Q: What does PBE0-1/3+SOC give for cubic Mg3Te2Cl2 (No. 199)?
A: The volume is 25 Å³ per atom.

Task: estimate the GGA-PBEsol result for SrLa2SnO6 (R-3).
Answer: volume 15 Å³ per atom

Task: estimate the HSE06 result for monoclinic AlIn2B2As5 (No. 8).
Answer: volume 21 Å³ per atom

Q: What does HSE06 give for GeTe2 (Pbcn)?
A: The volume is 31 Å³ per atom.

Task: estimate the r²SCAN result for hexagonal ordered LiBeP0.5As0.5 (No. 187).
Answer: volume 15 Å³ per atom

Task: estimate the PET-OMat-S (machine-learned potential) result for orthorhombic ordered Mn2Ga0.5Al0.5 (No. 65).
Answer: volume 12 Å³ per atom

Task: estimate the r²SCAN result for Cs2KZrOF5 (I4mm).
Answer: volume 20 Å³ per atom

Task: estimate the HSE06 result for monoclinic Ba2Sb2O5 (No. 14).
Answer: volume 18 Å³ per atom

Q: What does GGA-PBEsol give for SrPbSn2O6 (R3)?
A: The volume is 15 Å³ per atom.

Q: What does HSE06 give for rhombohedral Pb2Zn3S2Te3 (No. 160)?
A: The volume is 31 Å³ per atom.

Task: estimate the PET-OMat-S (machine-learned potential) result for hexagonal Hf4AgN2S (No. 187).
Answer: volume 15 Å³ per atom

Q: What does r²SCAN give for trigonal Cd3Zn3S2Se4 (No. 156)?
A: The volume is 25 Å³ per atom.

Task: estimate the r2SCAN+D3(BJ) result for wurtzite BeO (P63mc).
Answer: volume 7 Å³ per atom
Experiment gives it a volume of 6.90 Å³/atom (diffraction).

Task: estimate the GGA-PBEsol result for trigonal KCdSbCl6 (No. 149).
Answer: volume 31 Å³ per atom

Q: What does r2SCAN+D3(BJ) give for monoclinic ScMo5 (No. 12) (at 12 GPa)?
A: The volume is 15 Å³ per atom.

Task: estimate the HSE06 result for InGa2N2As (Imm2) (-0.75% biaxial strain in the (001) plane).
Answer: volume 16 Å³ per atom

Q: What does GGA-PBEsol give for tetragonal ScPt6Cu (No. 123)?
A: The volume is 15 Å³ per atom.

Q: What does LDA give for tetragonal ZnMg2 (No. 140)?
A: The volume is 19 Å³ per atom.

Task: estimate the HSE06 result for NiAs-type AlP (P63/mmc) (at 2 GPa).
Answer: volume 16 Å³ per atom

Task: estimate the r²SCAN result for Zn5NiO6 (C2/m).
Answer: volume 10 Å³ per atom

Task: estimate the SCAN+rVV10 result for orthorhombic Sr2PdO4 (No. 65).
Answer: volume 17 Å³ per atom

Task: estimate the rev-vdW-DF2 result for tetragonal Ti2Co (No. 139) (at 8 GPa).
Answer: volume 13 Å³ per atom
Experiment gives Ti2Co (Fd-3m) at ambient pressure a volume of 12.70 Å³/atom (diffraction).

Q: What does MACE-MPA-0 (machine-learned potential) give for Ta6C3N (R3)?
A: The volume is 13 Å³ per atom.

Q: What does MACE-MPA-0 (machine-learned potential) give for rhombohedral ordered SnSe0.5S1.5 (No. 166) (-2.4% biaxial strain in the (0001) plane)?
A: The volume is 24 Å³ per atom.

Q: What does GGA-PBEsol give for trigonal Ag2Zn3 (No. 164)?
A: The volume is 17 Å³ per atom.

Q: What does GAM give for monoclinic Pd10ZnIn (No. 12)?
A: The volume is 16 Å³ per atom.

Task: estimate the r²SCAN result for TaVCrRu (P4mm).
Answer: volume 14 Å³ per atom

Task: estimate the SevenNet-0+D3(BJ) (machine-learned potential) result for monoclinic indium orthoniobate.
Answer: volume 12 Å³ per atom
As measured, it has a volume of 11.96 Å³/atom (diffraction).

Task: estimate the LDA result for Au4SrAs2 (R-3m).
Answer: volume 19 Å³ per atom

Q: What does MACE-MPA-0 (machine-learned potential) give for cubic K2YO6I (No. 225) (+2% biaxial strain in the (001) plane)?
A: The volume is 15 Å³ per atom.

Q: What does HSE06 give for cubic PdGe (palladium monogermanide) (No. 198)?
A: The volume is 16 Å³ per atom.
In the lab, PdGe (Pnma) shows a volume of 15.75 Å³/atom (diffraction).

Q: What does GGA-PBEsol give for orthorhombic ordered Ge0.125Si0.875 (No. 25) (+2% uniaxial strain along [001])?
A: The volume is 21 Å³ per atom.